Calculated properties

- LuTeF [R-3m]: DFT (PBEsol) volume per atom 22.6 A^3/atom
- Cr4TaC5 [R-3m, rhombohedral], ferromagnetically ordered: DFT (PBE) (remark: doubtful: it includes the strain energy of another functional's geometry) E_form -0.04 eV per atom
- VScC2 [R-3m, rhombohedral], +1.5% (0001) biaxial strain: DFT-LDA density of states N(E) averaged over approximately EF ± 0.2 eV 0.215 states/eV per atom, mean Fermi velocity ⟨vF⟩ 3.966 10⁵ m/s, E_strain 6.410 meV per atom, mean in-plane stress (negative in compression) 6.915 GPa
- InAs, under +6.75% shear between [001] and [110]: r2SCAN meta-GGA E_strain 15.45 meV per atom, shear stress component 2.590 GPa
- AlInCdSe4, ultrathin sheet: PBE+D3(BJ) electron affinity (EA) 4.56 eV
- Al2V3Ti3C4 [P3m1, trigonal]: DFT (PBEsol) density of states N(E) averaged over approximately EF ± 0.4 eV 0.453 states/eV per atom
- BiSi3 [Im-3m, cubic]: WC density of states N(E) averaged over approximately EF ± 0.2 eV 0.543 states/eV per atom
- cubic perovskite MoCaO3, in the unit cell of SrMoO3: PBEsol+U lowest Γ-point phonon frequency excluding acoustic modes (imaginary reported as negative) -90.78 cm-1
- RbTlH2 [P4/mmm, tetragonal]: DFT (PBE) bulk elastic modulus 18 GPa
- ZnYSi [P-62m, hexagonal]: PW91 theoretical band-gap energy 0.00 eV
- Ru2CaSrO6 [I-42m, tetragonal]: DFT (PBEsol) volume per atom 11.5 A^3/atom
- SiSe2 [I-42d, tetragonal]: PBE+D3 volume per atom 25.9 A^3/atom [measured: SiSe2 (Ibam): volume 28.25 Å³/atom (diffraction)]